Calculated properties

| compound | symmetry | case | experimental value | theory | remark | work function [eV] |
|---|---|---|---|---|---|---|
| hexagonal ScNi₂Sb(10-10) surface | P6₃/mmc | d_slab = 10.9 Å | - | r2SCAN+rVV10 | - | 3.57 |
| SrMg₂Ir₂ | - | (100) slab, roughly 11 angstroms thick, using the ordered phase's crystallographic axes, outermost iridium atoms replaced by rhodium | - | r2SCAN | - | 3.72 |
| orthorhombic CrMnSb₂O₈(010) surface | Cmmm | d_slab = 9.9 Å | - | PBEsol | not the ground state | 5.74 |
| rhombohedral Zr₂GaN(11-20) surface | R3m | d_slab = 8.1 Å | - | HISS | - | 2.99 |
| trigonal Pt₂Pd₇(11-20) surface | P-31m | d_slab = 4.8 Å | - | HISS | - | 5.44 |
| rhombohedral MgYPt₄Al₂(11-20) surface | R-3m | d_slab = 4.3 Å | - | r2SCAN | - | 4.25 |
| orthorhombic Ag₂SnTe₃(010) surface | Fdd2 | d_slab = 6.8 Å | - | PBEsol | - | 4.98 |
| tetragonal SrMgPdGe₂(100) surface | I-4m2 | d_slab = 8.6 Å | - | optB86b-vdW | - | 3.65 |
| Zr2Pd2AlSb | I-42d | (110) surface, 8.8 Å film | - | r2SCAN | - | 3.89 |
| 1T-PdSe2 | P-3m1 | (11-20) surface, 3.8 Å film | PdSe2 (puckered pentagonal layered, Pbca): work function = 4.88 eV (film, 20 layers, Kelvin probe force microscopy) | rMGGAC | - | 4.55 |
| PtPdZn₄ | - | (100) slab, ~8 Å thick, indexed on the ordered crystal's axes | - | PBEsol | - | 3.94 |
| rhombohedral AgCu₈(10-11) surface | R-3 | d_slab = 3.8 Å | - | PBEsol | doubtful | 4.52 |
| tetragonal FeCoPtNi(100) surface | I-4m2 | d_slab = 5.5 Å | - | HISS | - | 4.52 |
| monoclinic Pt₂Pd₂Ni₅(100) surface | C2/m | d_slab = 15.6 Å | - | HSE06 | - | 4.46 |
| tetragonal Co₃Ag₂Cu₂(100) surface | I4mm | d_slab = 4.0 Å | - | BLYP | - | 3.64 |
| tetragonal TaPd(100) surface | P4/nmm | d_slab = 8.2 Å | - | r2SCAN+SOC | - | 4.06 |
| Ti3Ir | Immm | (010) surface, 6.6 Å film | - | HSE03 | - | 4.52 |
| monoclinic NiCuS₄ | C2/c | isolated sheet, 1-layer slab | - | rVV10 | - | 5.18 |
| trigonal RhCoNiAl₃(11-20) surface | P3m1 | d_slab = 6.1 Å | - | r2SCAN | doubtful | 4.82 |
| CaHfIr | P4/nmm | (100) surface, 6.7 Å film | - | TM | - | 3.53 |
| tetragonal LaScIn(100) surface | P4/nmm | d_slab = 9.4 Å | - | LDA | - | 3.13 |
| monoclinic Ni₃Sn₂Sb₂(010) surface | Cm | d_slab = 8.1 Å | - | r2SCAN | - | 4.59 |
| orthorhombic MnPt₃Cu(001) surface | Cmcm | d_slab = 7.7 Å | - | r2SCAN | not the ground state | 4.95 |
| Zr3Ru2NiGa3 | P-62m | (10-10) surface, 6.1 Å film | - | optPBE-vdW | - | 3.87 |